When SrLaMgTaO6 (P21) is calculated with a hybrid's calculation of manganese's light (HSE06 ΔSCF on r²SCAN+U's structure, scaled to measurement), the emission energy Eem of Mn²⁺ is 1.54 eV.
When Mg8B12O25Te (P-43m) is calculated with a hybrid's calculation of manganese's light (HSE06 ΔSCF on r²SCAN+U's structure, scaled to measurement), the emission energy Eem of Mn²⁺ is 2.41 eV.